[DFT (PBEsol)] Cd2SeTe [R3m], neutral Vac_Te, 28-atom cell, μi = μi(pure element): E_f = 2.0 eV
[r²SCAN+D3(BJ)] 1T-PtSe2 [P-3m1], ultrathin sheet, layer count 1: average nearest-neighbor distance = 2.508 Å, thickness d from the bottommost to the topmost atom = 2.651 Å, length of lattice vector a = 3.688 Å
[DFT (PBE)] Ti6C5N [C2/m], O substituting for C (site 1 of 3), 1 in 15: near-Fermi-level density of states (DOS, window half-width ≈ 0.4 eV) = 0.233 states/eV per atom
[DFT (PBE)] Ga2PN [P3m1]: theoretical density = 4.747 g/cm^3, average nearest-neighbor distance = 2.089 Å, mean nearest-neighbour (NN) distance of nitrogen for a coordination number of 4 = 2.088 Å, mean nearest-neighbour (NN) distance of phosphorus for a coordination number of 4 = 2.303 Å
[DFT (PBEsol)] (11-20) In2NAs surface [P3m1], thickness t = 3.9 Å: ionization potential = 5.2 eV
[MACE-MPA-0 (machine-learned potential)] CuHf2Sb3 [P-4m2], neutral Vac_Sb (5-fold site), 24-atom cell, μi = μi(pure element): E_f = 2.7 eV
[DFT (PBE)] NbRu3Al2 [P-3m1]: ΔEf = -0.6 eV/atom
[DFT (PBE)] β-brass (CuZn) [Pm-3m], (110) face, thickness t = 12.4 Å: WF = 4.5 eV
[PET-OMat-S (machine-learned potential)] (100) GaB2N3 surface [Imm2], thickness t = 4.1 Å: specific surface energy = 1.8 J/m^2
[DFT (PBE)] B3N2As [C2/m]: near-Fermi-level density of states (DOS, window half-width ≈ 0.4 eV) = 0.114 states/eV per atom
[DFT (PBEsol)] ZrCr3Al2C2 [P3m1], chromium-site vanadium (site 1 of 3), 1-in-12 replacement: electron spin polarization in an energy window around EF = 4.51 %
[DFT (PBEsol)] (110) NiRu surface [P4/mmm], thickness t = 10.9 Å: specific surface energy = 3.0 J/m^2
[DFT (PBEsol)] ZrSiO4 [F-43m], neutral Vac_Si, 24-atom cell, μi = μi(pure element): E_f = 14.7 eV
[PBE+D3] InP3O9 [Cc]: volume per atom = 13 Å^3/atom; vs measured: volume = 13.12 Å³/atom (diffraction)
[DFT-LDA] tetragonal WSi2 [I4/mmm], As_Si, x_As = 25%: near-Fermi-level density of states (DOS, window half-width ≈ 0.4 eV) = 0.272 states/eV per atom
[DFT (PBEsol)] (100) InAl6 surface [C2/m], thickness t = 4.7 Å: near-Fermi-level density of states (DOS, window half-width ≈ 0.2 eV) = 0.439 states/eV per atom
[PET-MAD-S 1.6 (machine-learned potential)] In3GaSb2P2 [Cmm2]: G_VRH = 26.52 GPa, Young's modulus (Voigt–Reuss–Hill average) = 68.36 GPa, highest zone-center phonon frequency of the computed cell = 290.6 1/cm, ΔH_mix relative to In3GaP4 (P-43m) and In3GaSb4 (P-43m) = 59.12 meV/atom, νH = 0.289, empirical-model Hv = 4.004 GPa
[PET-OMat-S (machine-learned potential)] CoPdSi2 [P2_1]: lowest Γ-point phonon frequency excluding acoustic modes (imaginary reported as negative) = 97.24 1/cm
[HSE06 hybrid DFT] Al3P2As, (100) film, about 8 Å thick ({110} on the underlying cubic axes): calculated energy band gap = 2.0 eV
[PW91] (001) rock-salt SrS surface [Fm-3m], thickness t = 17.9 Å: calculated min. direct gap = 2.421 eV; vs measured: bulk SrS (NaCl type, Fm-3m): smallest direct gap = 4.83 eV (single crystal, 2 K, direct gap at X point)
[RPBE] (11-20) In4NP2As surface [R3m], thickness t = 4.0 Å: electron affinity (EA) = 3.4 eV
[DFT (PBE)] YScInN3 [Imm2]: θD from elastic constants = 552.4 K
[PET-OMat-S (machine-learned potential)] (100) Cd2ZnS2Se surface [I-4m2], thickness t = 6.1 Å: specific surface energy = 0.3 J/m^2
[DFT (PBEsol)] TaSi4C5 [R3m], neutral Vac_C (site 2 of 5), 40 atoms/cell: near-Fermi-level density of states (DOS, window half-width ≈ 0.4 eV) = 0.185 states/eV per atom